CdZnGeSe₄ (I4̄), -1.2% uniaxial strain along [100]
functional: DFT-r2SCAN
V/N: 26 Å3/atom

CoRhPt₄Al₆ (I4/mmm)
functional: rev-vdW-DF2
V/N: 14 Å3/atom

WAlO₄ (Cmmm), +1% biaxial strain in the (001) plane
functional: DFT (LDA)
V/N: 10 Å3/atom
observed: unstrained WAlO4 (C2/m): volume = 9.78 Å³/atom (diffraction)

Rb₃SeO₄H (P4̄3m)
functional: DFT (LDA)
V/N: 20 Å3/atom

WS₂O (P6/mmm)
functional: HSE12s+SOC
V/N: 22 Å3/atom

ErAu₅ (F4̄3m)
functional: DFT-r2SCAN
V/N: 20 Å3/atom

CrCoGe (P63/mmc)
functional: DFT-HSE06
V/N: 13 Å3/atom
observed: volume = 12.43 Å³/atom (300 K, diffraction)

D023 Pd₃In, +1% uniaxial strain along [001]
functional: r2SCAN+SOC
V/N: 16 Å3/atom

SrPbCu₂As₂ (P3̄m1)
functional: r2SCAN+SOC
V/N: 22 Å3/atom

TaO (R3̄m), at 8 GPa
functional: HISS
V/N: 10 Å3/atom
observed: TaO (Fm-3m) at ambient pressure: volume = 10.50 Å³/atom (diffraction)

N₂S₃O₂ (C2/c)
functional: HSE06+D3(BJ)
V/N: 17 Å3/atom

In₂GaAl₃Sb₆ (P3m1)
functional: SOGGA
V/N: 31 Å3/atom

Th₂NAsO (P3m1)
functional: DFT-r2SCAN
V/N: 20 Å3/atom

Ca₂SnO₄ (Pbam)
functional: DFT-r2SCAN
V/N: 13 Å3/atom
observed: volume = 13.02 Å³/atom (diffraction)

YZnSi (I41md)
functional: HISS
V/N: 20 Å3/atom

stannite Ag₂ZnSnS₄, +0.5% biaxial strain in the (001) plane
functional: optB86b-vdW
V/N: 23 Å3/atom

CdZnO2 (C222)
functional: DFT-r2SCAN
V/N: 14 Å3/atom

CaHOF (R3m), -0.8% biaxial strain in the (0001) plane
functional: DFT-PBEsol
V/N: 13 Å3/atom

Mg₂YSbO₆ (R3̄)
functional: DFT-r2SCAN
V/N: 12 Å3/atom

Ga2AsSb (P3m1), +2.4% uniaxial strain along [11-20]
functional: MACE-MPA-0 (machine-learned potential)
V/N: 27 Å3/atom

MgZnO₂ (P3̄m1), +1% uniaxial strain along [0001]
functional: PET-OMat-S (machine-learned potential)
V/N: 10 Å3/atom

NbPdGa (I4mm)
functional: AM05
V/N: 15 Å3/atom

Ca2GeAl (Cmcm)
functional: DFT-HSE06
V/N: 24 Å3/atom

Ti3C2As (P63/mmc)
functional: vdW-DF3-opt1
V/N: 12 Å3/atom

Mg2Zn2S3Se (Cmm2)
functional: PET-OMAD-S (machine-learned potential)
V/N: 22 Å3/atom

LuAlBr₂Cl₄ (P1)
functional: PET-OMat-S+D3(BJ) (machine-learned potential)
V/N: 27 Å3/atom

MgCd₃Se₄ (C2/m)
functional: DFT-HSE06
V/N: 22 Å3/atom

Sb2Sc2SeS3Te2 (Cm)
functional: rVV10
V/N: 27 Å3/atom

CoAg₃C₆P₆ (P3̄1m)
functional: DFT (LDA)
remark: doubtful: it relaxed to a cell whose proportions differ from the given one's by over 8%
V/N: 19 Å3/atom

Rh₂Cd₃In (Fmmm)
functional: MACE-MPA-0 (machine-learned potential)
V/N: 22 Å3/atom

vacancy-ordered double perovskite Cs₂ZrBr₆ (Fm3̄m)
functional: optB88-vdW
V/N: 36 Å3/atom

RuB2-type OsB₂, at 6 GPa
functional: DFT (LDA)
V/N: 9 Å3/atom
observed: OsB2 (Pmmn) at ambient pressure: volume = 9.18 Å³/atom (diffraction)